Crystal  Symmetry  Case  expt.  Theory  Remark  Result
intermetallic Nb2W3Mo2  R-3m  -  -  r2SCAN meta-GGA  -  highest phonon energy 33 meV
Sr3SnS4  Pmm2  -  -  r2SCAN and r2SCAN+rVV10  signs depend on the cell's orientation  Pockels coefficient (r51) 73.6 pm/V; Pockels coefficient (r13) 19.4 pm/V; Pockels coefficient (r33) 14.7 pm/V; Pockels coefficient (r42) 0.88 pm/V; Pockels coefficient (r23) 0.38 pm/V
La3Ta2N6  I4/mmm  -  volume = 15.38 Å³/atom (293 K, diffraction)  r2SCAN meta-GGA  -  volume 15.2 Å³ per atom
As2BaGa2O7  R32  mobile holes (h⁺)  -  r2SCAN + spin-orbit coupling  -  Seebeck coefficient at 600 K (doping 1e+18 per cm³) 833 μV/K; Seebeck coefficient at 600 K (doping 1e+19 per cm³) 635 μV/K; Seebeck coefficient at 600 K (doping 1e+20 per cm³) 436 μV/K; Seebeck coefficient at 600 K (doping 1e+21 per cm³) 240 μV/K